wurtzite HgTe (P63mc), (10-10) surface, 4.0 Å film / PBE / IP: 5.15 eV [measured: HgTe (F-43m): ionisation energy 5.5 eV (photoelectric threshold)]
Li2TiF6 (P42/mnm), (001) surface, 8.9 Å film / LDA / IP: 8.35 eV
InBiSb₂Te₆, two-dimensional crystal / PBEsol (remark: doubtful) / IP: 5.17 eV
ordered CdSe₀.₈Te₀.₂ (I4̄m2), (100) facet, slab thickness = 4.5 Å / optB88-vdW / IP: 5.58 eV
SiSSe, two-dimensional crystal / LDA (remark: doubtful) / IP: 5.99 eV
lonsdaleite (C) (P63/mmc), (10-10) surface, 13.1 Å film, hydrogen-capped / PBE0@PBE / IP: 3.82 eV
Al2SeS (R3m), sheet, 4 layers / PBEsol+D3 (remark: doubtful) / IP: 5.43 eV
In2NP (P3m1), (11-20) surface, 3.9 Å film / HSE06 / IP: 5.93 eV
PtGeO3 (Cc), (010) surface, 17.6 Å film / RPBE / IP: 5.63 eV
zinc-blende ZnS, (110) facet, slab thickness = 9.5 Å / PBEsol+U / IP: 6.32 eV [measured: ionisation energy 7.5 eV ((110) face, photoemission)]
ordered Si₀.₅Ge₀.₅ (Imm2), (110) facet, 3.4 Å layer with hydrogen surface passivation / LDA / IP: 4.78 eV
KCdSb (P4/nmm), (100) facet, slab thickness = 4.8 Å / RPBE / IP: 2.69 eV
YSc₄N₅ (C2/m), (100) facet, slab thickness = 9.3 Å / PBEsol / IP: 3.81 eV
strontium oxide (SrO), (001) surface slab, ca. 13 Å thick, outermost strontium exchanged for manganese / PBEsol / IP: 5.03 eV
platinum disulfide (PtS₂) (P3̄m1), two-dimensional crystal, 1-layer / optB88-vdW / IP: 6.63 eV
beta-MgCl2 (P-3m1), sheet, 1 layer / r2SCAN+D3(BJ) / IP: 8.63 eV
InAl₂P₃ (I4̄m2), (100) facet, slab thickness = 5.9 Å / HSE06@PBE / IP: 5.88 eV
BiSbSeTe₂ (P2/m), two-dimensional crystal, 2-layer slab / r2SCAN+D3(BJ) / IP: 5.10 eV
portlandite (CaH₂O₂), two-dimensional crystal, 2-layer slab / r2SCAN+D3(BJ) / IP: 5.12 eV
double perovskite strontium magnesium tungstate (I4/m), (100) facet, slab thickness = 5.6 Å / PBE / IP: 4.86 eV
Hf2S3Se (Cm), sheet, 1 layer / r2SCAN+rVV10 / IP: 6.27 eV
Al₂CS (R3m), (112̄0) facet, slab thickness = 6.8 Å / PBE / IP: 4.18 eV
SnSSe (Imma), (110) surface, 8.0 Å film / LDA / IP: 5.80 eV
ordered InSe₀.₅S₀.₅ (R3m), two-dimensional crystal, 2-layer slab / LDA (remark: doubtful) / IP: 6.22 eV
sodium magnesium fluoride (NaMgF₃) (Pnma), (100) facet, slab thickness = 11.0 Å / r2SCAN / IP: 8.52 eV
rutile titanium dioxide (P4₂/mnm), (001) facet, slab thickness = 8.8 Å / PBE / IP: 6.27 eV [measured: ionisation energy 7.57 eV (single crystal, (001) face, UPS work function plus XPS valence-band edge)]
ordered Ge₀.₅Si₀.₅O₂ (P2₁2₁2), (010) facet, slab thickness = 9.4 Å / PBEsol / IP: 7.39 eV
ordered InTe₀.₅Se₀.₅ (P3m1), two-dimensional crystal, 1-layer / rev-vdW-DF2 (remark: doubtful) / IP: 5.82 eV
ordered Hf₀.₅Zr₀.₅Se₀.₅S₂.₅ (Pm), two-dimensional crystal, 2-layer slab / HSE06@PBE (remark: doubtful) / IP: 6.12 eV
lead(II) fluoride (PbF₂), (001) surface slab, slab thickness of about 8 Å / HSE06 / IP: 7.36 eV
wurtzite silicon carbide, (101̄0) facet, 8.0 Å layer with hydrogen surface passivation / PBE+D4 / IP: 5.00 eV
α-CdSO4 (Pmn21), (100) surface, 9.9 Å film / r2SCAN+D4 / IP: 7.98 eV